{"formula": "ScSn3 (0001) surface", "sg": "P63/mmc, no. 194", "case": "5.6 Å film", "xc": "DFT (PBEsol)", "remark": "doubtful", "WF [eV]": 4.06}
{"formula": "InGaSe3", "sg": "R3c, no. 161", "case": "substitutional Ge on the Ga site, 12.5% Ge", "xc": "DFT-LDA", "D(E) averaged from about 0.4 eV below to about 0.4 eV above E_F [states/eV per atom]": 0.111}
{"formula": "vacancy-ordered double perovskite Cs2SnCl6", "case": "neutral Cl-site vacancy, 36-atom cell", "xc": "DFT (PBEsol)", "largest single-site spin moment (m_max) [μB]": 0.288}
{"formula": "AlGa5P2As4", "sg": "P1, no. 1", "xc": "DFT (PBEsol)", "calculated band gap [eV]": 1.00}
{"formula": "ZrTiN", "sg": "Cmmm, no. 65", "xc": "DFT-LDA", "remark": "doubtful: it includes the strain energy of another functional's geometry", "ΔH_f [eV per atom]": -1.69}
{"formula": "tungstenite (WS2)", "sg": "P63/mmc, no. 194", "case": "sheet, 5 layers", "lab value": "bulk WS2 (P63/mmc): smallest direct gap = 2.0 eV (300 K, A exciton transition energy, exciton binding not added)", "xc": "HSE06@PBE", "calculated E_g (direct) [eV]": 2.275}
{"formula": "PbCdTe2 (11-20) surface", "sg": "R-3m, no. 166", "case": "8.7 Å film", "xc": "DFT-LDA", "calculated band gap [eV]": 0.39}
{"formula": "LaYTa2O8", "sg": "C2, no. 5", "case": "neutral Ta-site vacancy (site 1 of 2), 24-atom cell", "xc": "DFT (PBEsol)", "calculated maximum gap around the Fermi energy [eV]": 2.997, "calculated energy gap between occupied and unoccupied states [eV]": 0.511}
{"formula": "KInTe2", "sg": "I4/mcm", "case": "(101) surface, 5.5 Å film", "xc": "DFT (PBE)", "calculated band gap [eV]": 1.92}
{"formula": "InGaMgO4", "sg": "R3m, no. 160", "xc": "DFT (PBEsol)", "ΔH_f [eV per atom]": -2.11}
{"formula": "CaMnBi2 (100) surface", "sg": "P4/nmm, no. 129", "case": "9.0 Å film", "xc": "PET-OMat-S (machine-learned potential)", "remark": "not the ground state", "specific surface energy [J m-2]": 0.39}
{"formula": "L11 PtCu", "xc": "SevenNet-0 (machine-learned potential)", "V/N [Å³/atom]": 14.0}
{"formula": "In2Te5", "sg": "Cmc21, no. 36", "case": "substitutional Sn on the In site (site 1 of 2), 25% Sn", "xc": "PBE+D3(BJ)", "calculated energy gap between occupied and unoccupied states [eV]": 0.000}
{"formula": "BaMgSi (100) surface", "sg": "P4/nmm, no. 129", "case": "9.2 Å film", "xc": "rev-vdW-DF2", "calculated band gap [eV]": 0.00}
{"formula": "LaBiS3", "sg": "P3m1, no. 156", "xc": "HSE06@PBE", "calculated band gap [eV]": 2.29}
{"formula": "Ta3Nb3V2N8", "sg": "P3m1, no. 156", "case": "substitutional B on the N site (site 7 of 8), 12.5% B", "xc": "rSCAN", "D(E) averaged from about 0.4 eV below to about 0.4 eV above E_F [states/eV per atom]": 0.224}
{"formula": "AuP2I", "sg": "Pmma", "xc": "optB88-vdW", "D(E) averaged from about 0.4 eV below to about 0.4 eV above E_F [states/eV per atom]": 0.596}
{"formula": "SnGe3Si8", "sg": "P3m1, no. 156", "case": "neutral Ge-site vacancy (site 2 of 3), 36-atom cell, from the pure elements", "xc": "DFT-LDA", "remark": "doubtful: it includes the strain energy of another functional's geometry", "E_f [eV]": 3.97}
{"formula": "tetragonal GeAs", "xc": "WC", "D(E) averaged from about 0.2 eV below to about 0.2 eV above E_F [states/eV per atom]": 0.267, "avg. Fermi velocity v_F [10⁵ m/s]": 13.18}
{"formula": "GeSi2C2Sn (100) surface", "sg": "I-4m2, no. 119", "case": "5.2 Å film", "xc": "r2SCAN meta-GGA", "remark": "doubtful: the cells may differ in a second way, such as a distortion that only some of them made, so their differences needn't come from the stated change", "D(E) averaged from about 0.2 eV below to about 0.2 eV above E_F [states/eV per atom]": 0.394}
{"formula": "MnS2", "sg": "P-1, no. 2", "lab value": "MnS2 (Pa-3): volume = 18.76 Å³/atom (diffraction)", "xc": "r²SCAN+D3(BJ)", "V/N [Å³/atom]": 16.0}
{"formula": "AuSn2", "sg": "I4/mmm, no. 139", "lab value": "AuSn2 (ε, Pbca): formation enthalpy = -42.43 kJ/mol (273 K)", "xc": "MACE-MPA-0 (machine-learned potential)", "ΔH_f [eV per atom]": -0.07}
{"formula": "ZnO", "sg": "F-43m", "lab value": "a = 4.47 Å (zinc-blende)", "xc": "DFT (PBE)", "lattice parameter along the a axis [Å]": 4.629}
{"formula": "CaF2-type CoSi2", "case": "substitutional Cu on the Co site, 1 in 8", "xc": "AM05", "D(E) averaged from about 0.4 eV below to about 0.4 eV above E_F [states/eV per atom]": 0.270}
{"formula": "MgZnSi2N4", "sg": "P21", "case": "neutral N vacancy (site 1 of 4), 32-atom cell", "xc": "DFT (PBEsol)", "total spin moment per cell [μB]": 1, "largest single-site spin moment (m_max) [μB]": 0.274}
{"formula": "MoCo3 (111) surface", "sg": "Pm-3m, no. 221", "case": "4.1 Å film", "xc": "r2SCAN meta-GGA", "remark": "doubtful: it includes the strain energy of another functional's geometry", "specific surface energy [J m-2]": 2.42}
{"formula": "HfZr2Ti3N6", "sg": "P1, no. 1", "xc": "r2SCAN meta-GGA", "D(E) averaged from about 0.4 eV below to about 0.4 eV above E_F [states/eV per atom]": 0.389}
{"formula": "Ca4In4SbAs3", "sg": "R3m, no. 160", "case": "substitutional P on the Sb site, 1 in 4", "xc": "DFT (PBEsol)", "lattice parameter along the a axis [Å]": 8.311, "c-axis lattice parameter [Å]": 16.42, "average distance from the impurity site to the 7 nearest atoms [Å]": 2.932, "relative change in mean atomic volume [%]": -1.220}
{"formula": "ordered Si0.5Ge0.5O2", "sg": "Cmmm, no. 65", "case": "substitutional Ti on the Ge site, under -2.25% of biaxial strain in the (001) plane ({001} on the underlying tetragonal axes), 1 in 4", "xc": "DFT (PBEsol)", "lattice parameter along the a axis [Å]": 5.926, "b [Å]": 5.991, "c-axis lattice parameter [Å]": 2.846, "average distance from the impurity site to the 6 nearest atoms [Å]": 1.904, "relative change in mean atomic volume [%]": 0.781}
{"formula": "Hf3Cu4Ge2", "sg": "P-62m", "case": "neutral C interstitial, 27-atom cell", "xc": "optB88-vdW", "D(E) averaged from about 0.4 eV below to about 0.4 eV above E_F [states/eV per atom]": 0.301}
{"formula": "In2PSb", "sg": "R-3m", "xc": "DFT (PBEsol)", "D(E) averaged from about 0.4 eV below to about 0.4 eV above E_F [states/eV per atom]": 0.447}
{"formula": "ordered NiAs0.5Sb0.5 (11-20) surface", "sg": "P-6m2, no. 187", "case": "9.4 Å film", "xc": "DFT (PBEsol)", "specific surface energy [J m-2]": 1.12}